Simulation summary

According to GGA-PBE, InGa2SbAs2 (space group P3m1) has a mass density of 5.224 g/cc, an avg. NN distance rNN of 2.572 angstrom, a lattice parameter a of 4.287 angstrom, a c of 10.50 angstrom and a ⟨d⟩ from the Sb site to its 4 NNs of 2.662 angstrom.
In the lab, ZnSe (cubic, F-43m) shows a density of 5.3 g/cm³. According to r²SCAN, 4H-ZnSe (space group P63mc) has a mass density of 5.262 g/cc, an avg. NN distance rNN of 2.453 angstrom, a lattice parameter a of 4.005 angstrom, a c of 13.12 angstrom and a ⟨d⟩ from the Se site to its 4 NNs of 2.455 angstrom.
At the GGA-PBE level, CaZnPI (space group R3m) shows a mass density of 3.842 g/cc, an avg. NN distance rNN of 2.725 angstrom, a lattice parameter a of 4.094 angstrom and a ⟨d⟩ from the Zn site to its 3 NNs of 2.399 angstrom.
When Ta2N (hexagonal, P63/mmc) is measured, the density is 15.86 g/cm³ (theoretical density). At the GGA-PBEsol level, Ta₂N (space group I4₁/amd, #141) shows a mass density of 16.06 g/cc, an avg. NN distance rNN of 2.142 angstrom, a lattice parameter a of 4.373 angstrom, a c of 8.129 angstrom and a ⟨d⟩ from the Ta site to its 3 NNs of 2.173 angstrom.
At the r²SCAN level, InScB2S6 (space group R-3) shows a mass density of 3.194 g/cc, an avg. NN distance rNN of 1.970 angstrom, a lattice parameter a of 5.992 angstrom, a c of 18.75 angstrom and a ⟨d⟩ from the In site to its 6 NNs of 2.642 angstrom.
In experiments on VN (face-centred cubic, Fm-3m), the density is 6.13 g/cm³. At the GGA-PBEsol level, VN (space group P6₃/mmc, #194) shows a mass density of 6.396 g/cc, an avg. NN distance rNN of 2.049 angstrom, a lattice parameter a of 2.720 angstrom, a c of 5.261 angstrom and a ⟨d⟩ from the V site to its 6 NNs of 2.049 angstrom.
As measured, LiTaF6 (R-3) has a = 5.32, c = 13.618 Å (299 K, synchrotron powder XRD). At the GGA-PBE level, LiTaF6 (space group R-3) shows a mass density of 3.997 g/cc, an avg. NN distance rNN of 1.940 angstrom, a lattice parameter a of 5.618 angstrom, a c of 13.77 angstrom and a ⟨d⟩ from the Ta site to its 6 NNs of 1.925 angstrom.
At the DFT-LDA level, AgInSn (space group Cm, #8) shows a mass density of 8.104 g/cc, an avg. NN distance rNN of 2.812 angstrom, a lattice parameter a of 15.28 angstrom, a b lattice parameter of 4.653 angstrom, a c of 6.521 angstrom and a conventional-cell β of 115.1 degrees.
According to GGA-PBEsol, KVSe₂ (space group R3m, #160) has a mass density of 4.489 g/cc, an avg. NN distance rNN of 2.721 angstrom, a lattice parameter a of 3.777 angstrom, a c of 22.27 angstrom and a ⟨d⟩ from the V site to its 6 NNs of 2.569 angstrom.
According to GGA-PBEsol, MoCoGe (space group P-62m) has a mass density of 9.588 g/cc, an avg. NN distance rNN of 2.408 angstrom, a lattice parameter a of 6.004 angstrom, a c of 3.786 angstrom and a ⟨d⟩ from the Mo site to its 15 NNs of 2.837 angstrom.
According to GGA-PBE, PtAl₇ (space group R3̄m, #166) has a mass density of 4.901 g/cc, an avg. NN distance rNN of 2.745 angstrom, a lattice parameter a of 2.924 angstrom, a c of 52.72 angstrom and a ⟨d⟩ from the Pt site to its 12 NNs of 2.775 angstrom.
At the GGA-PBEsol level, NaAg2PS4 (space group I-42m) shows a mass density of 3.800 g/cc, an avg. NN distance rNN of 2.268 angstrom, a lattice parameter a of 6.084 angstrom, a c of 9.395 angstrom and a ⟨d⟩ from the Na site to its 8 NNs of 3.342 angstrom.